[PBEsol] hexagonal indium nitride, Mg-for-In substitution, 1 of 18 replaced: computed energy gap between occupied and unoccupied states = 0.000 eV
[PET-OMAD-S (machine-learned potential)] TaNbVN₃ (space group P3m1, #156): bulk modulus K = 309 GPa
[PBE] Ca₄Zr₄S₇O₅ (space group P1, #1): average bond length from S to its 3 closest atoms = 2.676 Å
[PBE+D3(BJ)] ScNbS₂Se₂ (space group C2/m, #12), ultrathin sheet, 2L: near-Fermi-level density of states (DOS, window half-width ≈ 0.2 eV) = 0.180 states/eV per atom
[LDA] MgCdCl₄ (space group C2/m, #12): harmonic mean of the directional hole effective masses = 1.415 m_e
[PBEsol] Al₃AsSb₂ (space group P3m1, #156), neutral Al vacancy (site 4 of 6), 36-site supercell: mean outward displacement of first-shell atoms from the defect site = -0.411 Å, largest atomic shift in the host crystal = 0.432 Å
[EAM (force field)] TiAuAg₂(110) surface (space group P4/mmm, #123), thickness t = 7.1 Å: surface energy σ = 1.04 J/m2
[PBE] Ag2P2Te3S3 (space group Cm): ρ = 4.384 g/cc, average nearest-neighbor distance = 2.323 Å, a = 12.04 Å, length of lattice vector b = 7.356 Å, lattice constant c = 8.006 Å, lattice parameter β (conventional cell) = 126.1 °
[PET-OMAD-S (machine-learned potential)] NbV₂Si₆(001) surface (space group C222, #21), thickness t = 6.5 Å: surface energy σ = 2.21 J/m2
[revPBE] TaSiC₂(112̄0) surface (space group P3m1, #156), thickness t = 9.7 Å (remark: doubtful: it includes the strain energy of another functional's geometry): surface energy σ = 1.69 J/m2
[LDA] GeSb₂SeTe₃ (space group R3m, #160), ultrathin sheet, 1-layer: energy of cleavage = 0.41 J/m2
[vdW-DF-cx] MoReS₂Te₂ (space group Cm, #8), ultrathin sheet, 2L: near-Fermi-level density of states (DOS, window half-width ≈ 0.2 eV) = 0.422 states/eV per atom
[PBEsol] K₃AuGe₄ (space group Pmmn, #59): volume per atom = 29.7 Å^3/atom; vs measured: volume = 30.13 Å³/atom (diffraction)
[r²SCAN] ZrTiSi4 (space group F222), Hf substituting for Zr, 1 in 6: a = 4.947 Å, length of lattice vector b = 8.485 Å, lattice constant c = 8.754 Å, mean distance between the dopant and its 10 nearest neighbours = 2.751 Å, relative change in mean atomic volume = -0.333 %
[LDA] GeSiN₂O (space group Cc, #9), neutral Si antisite on the Ge site, pure-element reservoirs, 30-atom supercell: E_f = -2.78 eV
[LDA] Al₃InN₄ (space group Pmmm, #47): E_form = -1.03 eV atom⁻¹
[PBE] PdTeSe(001) surface (space group C2/m, #12), thickness t = 5.8 Å: work function Φ = 4.65 eV
[r²SCAN+D4] Sb₂Se₂Te (space group R3̄m, #166): computed Eg^dir = 0.608 eV
[revPBE+D3(BJ)] Sr₂CaGa₃Ge₃H₃ (space group R3, #146): harmonic mean of the directional hole effective masses = 0.223 m_e, energy of mixing ΔE_mix (reference states: CaGaGeH and SrGaGeH, both in space group P3m1) = 2.052 meV per atom
[RPBE] MgLiP(101̄0) surface (space group P6̄2m, #189), thickness t = 22.7 Å: electron affinity χ = 3.27 eV
[PBEsol+D3] Al₄TeSe₂S (space group P3m1, #156), Br-for-Se substitution (site 2 of 2), 1 of 8 replaced (remark: doubtful: it includes the strain energy of another functional's geometry): substitution energy = 0.49 eV
[PBE+D3(BJ)] Ca₂FeO₃Cl (space group P4/nmm, #129), ultrathin sheet, 1-layer: energy of cleavage = 0.48 J/m2
[rVV10] Ge4O2SeTe (space group Pm): maximum phonon frequency at Γ (simulation cell) = 517.8 cm-1
[HSE06@PBE] quartz-type germanium dioxide, neutral O vacancy, 27-site supercell: computed max. energy gap near EF = 4.639 eV, computed energy gap between occupied and unoccupied states = 4.639 eV; vs measured: undoped GeO2 (hexagonal, quartz type, P3121): band gap = 6.6 eV